First-principles data

- Cd4SSe2Te (Pm), under -1% of biaxial strain in the (001) plane (on the ordered crystal's own axes): rSCAN theoretical widest gap in the density of states around EF 0.714 eV, theoretical HOMO-LUMO energy gap ΔEHL 0.714 eV
- AuInSb (Amm2): MACE-MPA-0 (machine-learned potential) (remark: doubtful: it relaxed to a cell whose proportions differ from the given one's by over 8%) atomic volume 26.0 Å³ per atom
- orthorhombic ordered Mg0.25Cd0.75O (Amm2, No. 38), (010)-oriented surface, 4.3 Å film: PBEsol mean nearest-neighbour (NN) spacing 2.052 Å, geometric slab thickness excluding atomic radii 3.156 Å, minimum nearest-neighbour distance 1.931 Å
- TaNb3N4O4 (Cm): PBE avg. distance from Ta to its 6 NNs 2.083 Å, avg. distance from Nb to its 6 NNs 2.069 Å
- Na3PS4, thin film exposing the (001) face, about 14 Å thick (on the ordered crystal's own axes), with Te for the outermost S: WC electron affinity (EA) 3.99 eV
- monoclinic MgSiO3 (C2/m, No. 12): rigid-ion Morse (force field) atomic volume 9.5 Å³ per atom; vs experimental value: MgSiO3 (Pbca): volume 10.40 Å³/atom (diffraction)
- monoclinic ordered WS1.5Se0.5 (C2/m, No. 12), nanosheet, 1 layer: PBE0@PBE theoretical band gap 3.07 eV
- tetragonal AlGa2P3 (I-4m2, No. 119): PBEsol formation energy from the elements -0.46 eV/atom
- Hf3MoW2C3N3 (P31m): MACE-MPA-0 (machine-learned potential) atomic volume 11.3 Å³ per atom
- trigonal Zr2HfN3 (P-3m1, No. 164), (10-10)-oriented surface, 5.5 Å film: vdW-DF-cx theoretical band gap 0.00 eV
- orthorhombic AgLi2Sb (Cmcm, No. 63), (100)-oriented surface, 12.1 Å film: PBE+D3(BJ) electron affinity (EA) 2.89 eV
- monoclinic AlAgSb4O12 (P2/m, No. 10): PBE (remark: doubtful) density of states N(E) averaged over approximately EF ± 0.4 eV 0.060 states/eV per atom
- NiB (Cmcm), (001) surface, 10.4 Å film: PBEsol mean nearest-neighbour (NN) spacing 1.929 Å, geometric slab thickness excluding atomic radii 8.827 Å, minimum nearest-neighbour distance 1.786 Å
- monoclinic ordered W0.5Mo0.5Si2 (C2/m, No. 12): PBE density of states N(E) averaged over approximately EF ± 0.4 eV 0.118 states/eV per atom
- TiZr2Se6, nanosheet: PBE mean nearest-neighbour (NN) spacing 2.618 Å, thickness t measured between outermost atomic centres 3.136 Å, unit cell dimension a 6.444 Å, avg. distance from Ti to its 6 NNs 2.596 Å, avg. distance from Zr to its 6 NNs 2.692 Å
- In4Al2N4AsP (Cm): SevenNet-0+D3(BJ) (machine-learned potential) atomic volume 17.3 Å³ per atom
- C54 TiSi2 (Fddd), (010) surface, 6.2 Å film: PBE mean nearest-neighbour (NN) spacing 2.523 Å, geometric slab thickness excluding atomic radii 5.203 Å, minimum nearest-neighbour distance 2.490 Å
- tetragonal WSi2: PBE density of states N(E) averaged over approximately EF ± 0.4 eV 0.126 states/eV per atom
- HfSSe, nanosheet: LDA electron affinity (EA) 5.40 eV
- orthorhombic perovskite ZrBaS3, (001)-oriented surface, 3.5 Å film: SevenNet-0 (machine-learned potential) E_surf 0.64 J/m2
- orthorhombic WTaS4 (Pmma, No. 51): PET-OMAD-S (machine-learned potential) (remark: doubtful: it includes the strain energy of another functional's geometry) formation energy from the elements -1.03 eV/atom
- Sn3Ge3P5N3 (P-6): revPBE density of states N(E) averaged over approximately EF ± 0.4 eV 0.234 states/eV per atom
- orthorhombic Ti2NbHfO8 (Cmm2, No. 35): r²SCAN highest spin moment of any atom 0.307 μB
- rhombohedral MgPbSeTe (R3m, No. 160): PBEsol unit cell dimension a 4.215 Å, unit-cell parameter c 20.97 Å
- SnMoS4 (Pmmn), sheet, 1 layer: LDA cleaving energy 0.35 J/m2
- trigonal Sn2CdNi (P-3m1, No. 164), (10-10)-oriented surface, 14.6 Å film: PBEsol E_surf 0.86 J/m2
- orthorhombic ordered Pt2Si0.5Ge0.5 (Cmmm, No. 65): r2SCAN+D3(BJ)-ATM atomic volume 15.9 Å³ per atom
- orthorhombic Zn5S3SeTe (Imm2, No. 44), (100)-oriented surface, 8.0 Å film: PBEsol+D3(BJ) (remark: doubtful: it includes the strain energy of another functional's geometry) E_surf 0.73 J/m2
- Cu (Fm-3m), neutral N interstitial, 27-atom cell: PBE+D3 density of states N(E) averaged over approximately EF ± 0.4 eV 0.310 states/eV per atom
- monoclinic Zn2CdSSe2 (Cm, No. 8), (010)-oriented surface, 6.1 Å film: PET-OMAD-S (machine-learned potential) E_surf 0.41 J/m2
- BaTiO3 (Amm2), Cl substituting for O (next to 2 Ti), 8.33% Cl: PBE0 theoretical widest gap in the density of states around EF 3.071 eV, theoretical HOMO-LUMO energy gap ΔEHL 0.000 eV; vs experimental value: undoped BaTiO3 (P4mm): band gap 3.23 eV
- rhombohedral ZrHfCN (R3m, No. 160), neutral N-on-C antisite defect, 28-atom cell: PBEsol average outward displacement of the defect's nearest neighbors 0.010 Å, greatest distance moved by any host atom 0.012 Å